Computed values

Task: estimate the DFT-LDA result for SrCaTa₂O₆ (No. 121).
Answer: density of electronic states g(E) within roughly 0.2 eV on either side of the Fermi level 0.254 states/eV per atom

Q: What does optB88-vdW give for IrNiSi2 (Pmm2) (-1% biaxial strain in the (001) plane)?
A: The density of electronic states g(E) within roughly 0.2 eV on either side of the Fermi level is 0.277 states/eV per atom and the mean Fermi velocity ⟨vF⟩ is 5.525 10⁵ m/s.

Task: estimate the DFT (PBE) result for YZnIn (No. 74) (ε_[010] = -3%, uniaxial).
Answer: density of electronic states g(E) within roughly 0.2 eV on either side of the Fermi level 0.863 states/eV per atom, strain energy Es 6.859 meV per atom and uniaxial tensile stress (negative in compression) -2.974 GPa

Task: estimate the DFT (PBEsol) result for NdMnO3 (Pm-3m) (remark: not the ground state).
Answer: density of electronic states g(E) within roughly 0.2 eV on either side of the Fermi level 1.656 states/eV per atom, spin polarization near EF 85.64 % and highest spin moment of any atom 3.076 μB
In the lab, NdMnO3 (Pnma) shows an ordered moment of 3.22 μB (for Mn, 1.5 K, neutron powder diffraction).

Task: estimate the r2SCAN meta-GGA result for La₂BiAlO₆ (No. 123) (remark: doubtful).
Answer: density of electronic states g(E) within roughly 0.2 eV on either side of the Fermi level 0.278 states/eV per atom

Task: estimate the PBE+D3(BJ) result for GaB3N3Sb (Pmm2).
Answer: density of electronic states g(E) within roughly 0.2 eV on either side of the Fermi level 0.130 states/eV per atom

Q: What does r2SCAN meta-GGA give for ErAgOS (No. 119) (remark: doubtful)?
A: The density of electronic states g(E) within roughly 0.2 eV on either side of the Fermi level is 1.200 states/eV per atom.

Q: What does DFT-LDA give for PtIrSi₂ (No. 31) (under biaxial strain of -1% in the (001) plane)?
A: The density of electronic states g(E) within roughly 0.2 eV on either side of the Fermi level is 0.130 states/eV per atom, the strain energy Es is 3.701 meV per atom and the average of the two in-plane principal stresses (tension taken as positive) is -4.134 GPa.

Q: What does r2SCAN meta-GGA give for hexagonal erbium disilicide (under biaxial strain of -1% in the (0001) plane) (remark: doubtful)?
A: The density of electronic states g(E) within roughly 0.2 eV on either side of the Fermi level is 1.252 states/eV per atom, the mean Fermi velocity ⟨vF⟩ is 3.119 10⁵ m/s and the spin polarization near EF is -56.84 %.

Task: estimate the RPBE result for merenskyite (palladium ditelluride) ((0001) in-plane biaxial strain of +3.6%, no out-of-plane cell relaxation).
Answer: density of electronic states g(E) within roughly 0.2 eV on either side of the Fermi level 0.496 states/eV per atom, mean Fermi velocity ⟨vF⟩ 5.609 10⁵ m/s, strain energy Es 25.76 meV per atom and average of the two in-plane principal stresses (tension taken as positive) 4.070 GPa

Q: What does vdW-DF2 give for AuHgSn₈ (No. 21) (ε_[100] = -1.6%, uniaxial) (remark: doubtful)?
A: The density of electronic states g(E) within roughly 0.2 eV on either side of the Fermi level is 0.515 states/eV per atom.

Task: estimate the RPBE result for Hf₄NbN₅ (No. 139).
Answer: density of electronic states g(E) within roughly 0.2 eV on either side of the Fermi level 0.331 states/eV per atom

Q: What does DFT (PBEsol) give for ordered Sn₀.₅Si₀.₅C (No. 25) (cell parameters taken from GeSiC₂)?
A: The density of electronic states g(E) within roughly 0.2 eV on either side of the Fermi level is 0.196 states/eV per atom and the mean Fermi velocity ⟨vF⟩ is 8.034 10⁵ m/s.

Q: What does revTPSS give for Mn2NCl (P3m1) (spins ferromagnetic)?
A: The density of electronic states g(E) within roughly 0.2 eV on either side of the Fermi level is 0.551 states/eV per atom, the mean Fermi velocity ⟨vF⟩ is 2.167 10⁵ m/s, the spin polarization near EF is 25.84 % and the highest spin moment of any atom is 3.198 μB.

Task: estimate the DFT-LDA result for Li2RhGa (F-43m) (-3% biaxial strain in the (001) plane).
Answer: density of electronic states g(E) within roughly 0.2 eV on either side of the Fermi level 0.322 states/eV per atom and mean Fermi velocity ⟨vF⟩ 7.667 10⁵ m/s

Task: estimate the DFT (PBE) result for LaNiLi (No. 189) (ε_[0001] = -2.4%, uniaxial).
Answer: density of electronic states g(E) within roughly 0.2 eV on either side of the Fermi level 0.633 states/eV per atom, strain energy Es 1.937 meV per atom and uniaxial tensile stress (negative in compression) -1.150 GPa

Q: What does DFT (PBE) give for TiPtTe₄ (No. 10)?
A: The density of electronic states g(E) within roughly 0.2 eV on either side of the Fermi level is 0.587 states/eV per atom and the highest spin moment of any atom is 0.000 μB.

Q: What does SCAN give for Zr₂Ti₂NbN₅ (No. 12) ((001) in-plane biaxial strain of -3%, no out-of-plane cell relaxation)?
A: The density of electronic states g(E) within roughly 0.2 eV on either side of the Fermi level is 0.358 states/eV per atom.

Task: estimate the DFT-LDA result for TaNbCo6 (P4/mmm) (-2.4% biaxial strain in the (100) plane).
Answer: density of electronic states g(E) within roughly 0.2 eV on either side of the Fermi level 1.000 states/eV per atom, strain energy Es 18.75 meV per atom and average of the two in-plane principal stresses (tension taken as positive) -11.62 GPa

Q: What does LAK give for ordered LuSi₀.₅Ge₀.₅ (No. 31)?
A: The density of electronic states g(E) within roughly 0.2 eV on either side of the Fermi level is 0.348 states/eV per atom.

Q: What does DFT (PBEsol) give for GaB₂N₂As (No. 156) (at a pressure of 5 GPa)?
A: The density of electronic states g(E) within roughly 0.2 eV on either side of the Fermi level is 0.060 states/eV per atom.

Q: What does DFT (PBEsol) give for Ba2FeNbO6 (P4/mmm) (+2% uniaxial strain along [100]) (remark: not the ground state)?
A: The density of electronic states g(E) within roughly 0.2 eV on either side of the Fermi level is 0.272 states/eV per atom, the spin polarization near EF is -38.74 %, the highest spin moment of any atom is 3.325 μB, the strain energy Es is 3.706 meV per atom and the uniaxial tensile stress (negative in compression) is 4.594 GPa.

Q: What does r2SCAN meta-GGA give for Lu₂SbBi (No. 166)?
A: The density of electronic states g(E) within roughly 0.2 eV on either side of the Fermi level is 0.120 states/eV per atom.

Q: What does DFT (PBE) give for WMoCu₃Al₃ (No. 25)?
A: The density of electronic states g(E) within roughly 0.2 eV on either side of the Fermi level is 0.520 states/eV per atom.